DFT results

* ZrAl2BaO6 (Imm2): DFT-LDA calculated bandgap energy 3.2 eV
* PtNiSi (F-43m): DFT (PBE) DOS within ~0.2 eV of EF 0.625 states/eV per atom, average vF 6.524 10⁵ m/s
* Co5Ru3 (Pmm2): DFT (PBE) calculated bandgap energy 0.0 eV
* Fe2P3O10 (P21/m): r2SCAN meta-GGA maximum spin magnetic moment on a single atom 3.990 μB
* AgLuS2 (R-3m): PBE0@PBE calculated Eg^dir 4.145 eV
* LiInO (C2/m): PBE+D3 (remark: doubtful: it includes the strain energy of another functional's geometry) formation energy from the elements -1.1 eV/atom
* Cu3Au-type Ir3Ta: r2SCAN meta-GGA DOS within ~0.2 eV of EF 0.315 states/eV per atom, average vF 6.536 10⁵ m/s, G_Hill 224.1 GPa, Young's modulus (Voigt–Reuss–Hill average) 554.5 GPa, elastic constant C11 576.4 GPa, elastic constant C12 239.4 GPa
* anatase TiO2 (I41/amd), -1% uniaxial strain along [001]: rigid-ion Morse (force field) (remark: without LO-TO splitting) highest phonon wavenumber at q = 0 (without LO–TO splitting) 773 cm^-1; vs experiment: unstrained TiO2 (anatase, I41/amd): highest zone-centre phonon 639 cm⁻¹ (powder, Raman)
* PtNiGeSi (Pm): PET-OMat-S (machine-learned potential) average volume per atom 15 Å^3/atom
* MgSn5O6 (P4mm), at 2 GPa: PET-MAD-S 1.6+D3(BJ) (machine-learned potential) average volume per atom 16 Å^3/atom
* wurtzite beryllium oxide, +1.6% uniaxial strain along [0001], other dimensions held: DFT (PBEsol) E(ε) − E(0) 2.374 meV per atom, applied uniaxial stress (σ > 0 for tension) 7.347 GPa
* NbBiSn2O6 (P4/mmm): DFT (PBE) ρ 6.861 g/cm³, average nearest-neighbor distance 2.238 Å, unit-cell edge length a 4.257 Å, cell length c 8.485 Å, ⟨dNN⟩ (Sn site, 12-fold coordination) 3.008 Å
* Ir2RuTiSi8 (P2/m), at 4 GPa: vdW-DF-cx DOS within ~0.4 eV of EF 0.380 states/eV per atom
* tungsten disulfide (P21/c): DFT (PBEsol) average volume per atom 17 Å^3/atom; vs experiment: WS2 (R3m): volume 17.74 Å³/atom (diffraction)
* HfGeN2 (P4/mmm): optB88-vdW Debye temperature from elastic wave velocities 431.4 K
* NaH (Fm-3m): PBE+D4 mean clamped-ion dielectric constant 3.119, isotropically averaged refractive index n(λ → ∞) 1.766, extraordinary minus ordinary refractive index 0.000; vs experiment: refractive index 1.47 (B1, at 589 nm)
* HfTiO4 (Pc): PW91 formation energy from the elements -3.4 eV/atom; vs experiment: HfTiO4 (orthorhombic alpha-PbO2 type, disordered, Pbcn): formation enthalpy -2034 kJ/mol, or -3.513 eV/atom (powder, 298 K, oxide-melt solution calorimetry with tabulated oxide enthalpies)
* Sc3Al (P63/mmc): r2SCAN meta-GGA DOS within ~0.2 eV of EF 1.453 states/eV per atom
* Hf2CaSnO6 (Amm2): SevenNet-0+D3(BJ) (machine-learned potential) softest optical mode frequency at q = 0 (negative if unstable) -89.57 cm^-1
* ZnCd2MgS4 (P3m1), -3.6% uniaxial strain along [11-20]: DFT (PBEsol) εs 9
* CuZn4O5 (I-4m2): r2SCAN meta-GGA calculated bandgap energy 0.0 eV
* HfZr3O8 (P-4m2), +2.4% uniaxial strain along [001]: DFT (PBE) reciprocal of the direction-averaged inverse hole effective mass 1.333 m_0, E(ε) − E(0) 4.588 meV per atom, applied uniaxial stress (σ > 0 for tension) 5.262 GPa
* TiVGe2 (Cmmm): vdW-DF-C09 average volume per atom 15 Å^3/atom
* GaScN2 (P3m1), +1% biaxial strain in the (11-20) plane: GLLB-SC me* 0.23 m_0
* thallium lead iodide (Cmcm), +4.5% shear strain between [001] and [100]: DFT (PBEsol) reciprocal of the direction-averaged inverse hole effective mass 0.823 m_0
* SnHf3O8 (Cmmm): r2SCAN meta-GGA average volume per atom 11 Å^3/atom
* Ni3CoSi4 (Pmc21): DFT (PBEsol) DOS within ~0.4 eV of EF 0.301 states/eV per atom
* B20 MnSi (P213): r²SCAN+rVV10 magnetic moment per atom 1.0 μB/atom; vs experiment: saturation moment per atom 0.2 μB (B20, spontaneous moment per Mn; helimagnetic in zero field)
* BiPb2GaO6 (Fm-3m): BLYP (remark: doubtful: it includes the strain energy of another functional's geometry) formation energy from the elements -1.0 eV/atom
* ScInN2 (R-3m), -2.4% biaxial strain in the (0001) plane: DFT (PBEsol) average volume per atom 11 Å^3/atom
* W2Zr2C3 (R3m), +1% biaxial strain in the (0001) plane: DFT (PBEsol) DOS within ~0.2 eV of EF 0.463 states/eV per atom, E(ε) − E(0) 3.471 meV per atom, mean in-plane normal stress in the tension-positive convention 4.313 GPa
* Au2PtAg (P-6m2): MACE-MPA-0 (machine-learned potential) average volume per atom 17 Å^3/atom